DFT results

According to PET-OMat-S (machine-learned potential), Ag<sub>2</sub>GeSSe<sub>2</sub> (Cmc2<sub>1</sub>) has a cell volume per atom of 25 A^3/atom.

According to hybrid DFT (HSE06), Mg<sub>2</sub>Pd<sub>3</sub>AuZn<sub>10</sub> (Cm) has a cell volume per atom of 16 A^3/atom.

According to SevenNet-l3i5 (machine-learned potential), Ta<sub>5</sub>Co (P2/m) has a cell volume per atom of 17 A^3/atom.

According to r²SCAN+D3(BJ), HfGe<sub>2</sub>BiO<sub>8</sub> (I-4m2) has a cell volume per atom of 12 A^3/atom.

According to DFT (r2SCAN), CsAuClF<sub>2</sub> (C2/m) has a cell volume per atom of 27 A^3/atom.

According to hybrid DFT (HSE06), CaMg<sub>2</sub>Al<sub>2</sub>N<sub>4</sub> (Cm) has a cell volume per atom of 12 A^3/atom.

At the PET-OMat-S (machine-learned potential) level, ordered Hf<sub>1.5</sub>Zr<sub>0.5</sub>Co (Pmc2<sub>1</sub>) shows a cell volume per atom of 18 A^3/atom.

At the DFT (PBEsol) level, In2Ga4As3Sb3 (P31m) shows a cell volume per atom of 27 A^3/atom.

At the DFT-LDA level, KAgF<sub>6</sub> (R-3m) shows a cell volume per atom of 13 A^3/atom.

At the hybrid DFT (HSE06) level, Er2RuAu3Sn2 (P-4m2) (remark: doubtful) shows a cell volume per atom of 20 A^3/atom.

At the DFT (r2SCAN) level, ScZrRuIr (F-43m) shows a cell volume per atom of 17 A^3/atom.

At the r²SCAN+D3(BJ)-ATM level, CaScHf<sub>2</sub>N<sub>4</sub> (Imma) shows a cell volume per atom of 12 A^3/atom.

At the r²SCAN+D3(BJ) level, Ir<sub>4</sub>CuAl<sub>5</sub> (P4/mmm) shows a cell volume per atom of 13 A^3/atom.

According to DFT (r2SCAN), Ti<sub>2</sub>NiAl<sub>3</sub> (P6<sub>3</sub>/mmc) (remark: doubtful) has a cell volume per atom of 15 A^3/atom.

At the DFT (r2SCAN) level, MoPd<sub>2</sub>Ge<sub>3</sub> (Pmc2<sub>1</sub>) shows a cell volume per atom of 16 A^3/atom.

At the hybrid DFT (HSE06) level, TlNiGaF6 (P312) shows a cell volume per atom of 16 A^3/atom.

According to MACE-MPA-0 (machine-learned potential), Ru<sub>2</sub>Ni<sub>3</sub>AlSi<sub>4</sub> (Cmmm) has a cell volume per atom of 12 A^3/atom.

According to r²SCAN-L, ordered Al<sub>2</sub>Sn<sub>0.5</sub>Si<sub>0.5</sub>Se (I-4) has a cell volume per atom of 25 A^3/atom.

Experimentally, ZnTe (F-43m) has a volume of 28.22 Å³/atom (diffraction). At the HSE06+D3 level, ZnTe (R-3m) shows a cell volume per atom of 28 A^3/atom.

According to r²SCAN+D3(BJ), ordered MgBr<sub>0.5</sub>I<sub>1.5</sub> (Pm) has a cell volume per atom of 33 A^3/atom.

According to rev-vdW-DF2, ordered Sn<sub>0.25</sub>Si<sub>0.75</sub>AsS (P1) has a cell volume per atom of 24 A^3/atom.

At the DFT (PBEsol) level, Cu<sub>2</sub>CdGeSTe<sub>3</sub> (Cm) shows a cell volume per atom of 26 A^3/atom.

Experiment gives Ni3Fe (Pm-3m) a volume of 11.14 Å³/atom (diffraction). At the DFT (r2SCAN) level, Ni3Fe (P4/mmm) shows a cell volume per atom of 11 A^3/atom.

According to DFT (PBEsol), MnCo<sub>5</sub>Ga<sub>6</sub> (Immm) has a cell volume per atom of 12 A^3/atom.